First-principles data

Crystal & Space group & Case & Theory & Remark & Result & observed \\
\hline
triclinic GaLa$_3$O$_{12}$Sc$_4$ & P$\bar{1}$ & - & PBEsol & - & calculated energy band gap 3.04 eV & - \\
orthorhombic AuInPt & Imma & - & r2SCAN & - & wavenumber of the lowest-lying optical phonon at the Brillouin zone centre (negative if imaginary) 37.46 cm^-1 & - \\
tetragonal Cu$_2$Zr$_3$ & I4/mmm & - & mBEEF & - & density of states N(E) averaged over approximately E$_F$ ± 0.2 eV 0.753 states/eV per atom & - \\
trigonal Ca$_2$Te$_3$Zn & P$\bar{3}$m1 & - & PET-MAD-S 1.6 (machine-learned potential) & without LO-TO splitting & top zone-centre optical mode 235 cm^-1 & - \\
Ge2AlTaO6 & Pmm2 & - & HISS & - & calculated energy band gap 3.37 eV & - \\
monoclinic ordered Sn$_{0.25}$Si$_{0.375}$Ge$_{0.375}$ & Cm & - & HSE06 & - & heat of formation 0.12 eV atom⁻¹ & - \\
rhombohedral Pb$_3$Se$_3$TeZn & R3m & - & PBEsol & - & V/N 26.8 A^3/atom & - \\
tetragonal BaPtSiZn$_2$ & I4mm & - & AM05 & - & heat of formation -0.47 eV atom⁻¹ & - \\
NbAl2Mn3 & P4/mmm & on the lattice of HfAl2Mn3 & PBEsol & doubtful: it relaxed to a cell whose proportions differ from the given one's by over 8% & wavenumber of the lowest-lying optical phonon at the Brillouin zone centre (negative if imaginary) 130.9 cm^-1 & - \\
rhombohedral Nb$_2$W$_5$ & R$\bar{3}$m & - & AM05 & - & calculated energy band gap 0.00 eV & - \\
orthorhombic Ca$_2$CuIn$_4$Ni & Amm2 & - & PBEsol & - & bulk modulus B$_0$ 63 GPa & - \\
tetragonal Al$_4$Ir$_3$Pt & P4/mmm & - & LDA & - & density of states N(E) averaged over approximately E$_F$ ± 0.2 eV 0.196 states/eV per atom & - \\
tetragonal BaLi$_2$Te$_2$ & I4/mmm & - & PBEsol & without LO-TO splitting & top zone-centre optical mode 349 cm^-1 & - \\
orthorhombic ordered GaAs$_{0.5}$Sb$_{0.5}$ & Pmm2 & - & M06-SX & - & calculated energy band gap 0.64 eV & GaAs0.5Sb0.5 (alloy, F-43m): band gap 0.81 eV \\
tetragonal AgBr$_2$K$_3$ & I4/mmm & - & PBEsol & - & bulk modulus B$_0$ 13 GPa & - \\
monoclinic Pb$_3$SSe$_2$ & C2/c & - & PBEsol & - & modulus of rigidity (Hill average) 30.68 GPa; VRH-averaged elastic modulus E 77.69 GPa; ν$_{VRH}$ 0.266; v$_L$ (polycrystal) 3.433 km/s; speed of sound (shear waves, polycrystal) 1.939 km/s & - \\
LaAlTa2O8 & Cmmm & - & evGW@r2SCAN & - & calculated energy band gap 5.13 eV & - \\
tetragonal AlPdRh$_2$ & P4/mmm & - & HISS & without LO-TO splitting & top zone-centre optical mode 277 cm^-1 & - \\
hexagonal HgLaSi & P6$_3$/mmc & - & PBEsol & - & bulk modulus B$_0$ 82 GPa & - \\
hexagonal HfTe & P$\bar{6}$m2 & - & HSE12s & - & density of states N(E) averaged over approximately E$_F$ ± 0.2 eV 0.091 states/eV per atom & - \\
Ti8Mo2NiPt & I4/mmm & - & r2SCAN+rVV10 & - & density of states N(E) averaged over approximately E$_F$ ± 0.4 eV 1.242 states/eV per atom & - \\
tetragonal AlGaK$_2$Te$_4$ & I$\bar{4}$2m & - & PBEsol & doubtful & static k value 10.8 & - \\
orthorhombic Au$_2$CuPd$_6$Zn$_3$ & Cmmm & pressurized to 5 GPa & PBEsol & - & wavenumber of the lowest-lying optical phonon at the Brillouin zone centre (negative if imaginary) 80.12 cm^-1 & - \\
monoclinic AcCuF$_6$ & C2/m & - & r2SCAN & - & total magnetic moment per atom 0.00 μB per atom & - \\
rhombohedral AlCV$_2$ & R$\bar{3}$m & - & PBEsol & - & wavenumber of the lowest-lying optical phonon at the Brillouin zone centre (negative if imaginary) 177.2 cm^-1; 300 K lattice-scattering resistivity in the basal plane 31.09 μΩ cm; phonon-limited resistivity along the c axis at room temperature 33.55 μΩ cm; λ 0.432; electronic mean free path ℓ at room temperature 4.041 nm & AlCV2 (211 MAX phase, P63/mmc): resistivity 25 μΩ cm (300 K); AlCV2 (MAX phase): resistivity 25 μΩ cm (300 K, residual resistivity ratio 7.1) \\
tetragonal CrTa$_5$ & P4/mmm & - & HSE06 & - & V/N 17.0 A^3/atom & - \\
triclinic C$_4$CoHgN$_4$SSe$_3$ & P1 & - & r2SCAN & doubtful & reciprocal of the direction-averaged inverse hole effective mass 2.527 m₀ & - \\
CdZn2SSe2 & Cm & +3% uniaxial strain along [100], other dimensions held & TASK & - & calculated minimum direct band gap 2.384 eV & - \\
Sc3GaO & Pm-3m & - & r2SCAN+rVV10 & - & density of states N(E) averaged over approximately E$_F$ ± 0.2 eV 0.580 states/eV per atom; direction-averaged ω$_p$ 3.668 eV; mean ρ$_0$ × λ over crystal directions 14.21 10⁻¹⁶ Ω m² & - \\
tetragonal zircon BiO$_4$V & I4$_1$/amd & uniaxial [100] strain of +1.6% & HSE06 & without LO-TO splitting & top zone-centre optical mode 899 cm^-1 & unstrained BiO4V (I41/amd): highest zone-centre phonon 858 cm⁻¹ (Raman) \\
Hg2Zn3S2Te3 & Imm2 & +2% uniaxial strain along [100] & PET-MAD-S 1.6 (machine-learned potential) & - & V/N 27.5 A^3/atom & - \\
Cu2Au & Cmcm & - & r2SCAN+SOC & - & heat of formation -0.04 eV atom⁻¹ & - \\